Computed values

| Crystal | Space group | experiment | Method | Result |
|---|---|---|---|---|
| ordered Na₀.₅Li₀.₅AsTe₂ | R3̄m | - | HSE06 hybrid DFT | theoretical least direct gap 1.32 eV |
| CH | P-3m1 | - | r2SCAN+rVV10 | volume 6.3 Å³/atom |
| InYP₂ | P3m1 | - | r2SCAN+rVV10 | magnetic moment 0.00 μB/atom |
| Ag₂TeO₃ | Cm | Ag2TeO3 (P21/c): volume 15.13 Å³/atom (diffraction) | r2SCAN meta-GGA | volume 15.5 Å³/atom |
| ZnCuBa₃Sb₃ | P6̄ | - | HSE06 hybrid DFT | theoretical least direct gap 0.71 eV |
| PrOs2B2 | Fddd | - | PET-OMat, Reuss's bound at 300 K (on a structure that the potential relaxed and DFT didn't) | Reuss bulk modulus at 300 K by a learned potential 172 GPa |
| CsBiS2 | R-3m | CsBiS2 (γ): band gap 1.1 eV | DD-RSH-CAM with spin-orbit coupling | theoretical band gap 1.69 eV |
| Hg₂GeSe | P3̄m1 | - | r2SCAN+rVV10 | magnetic moment 0.00 μB/atom |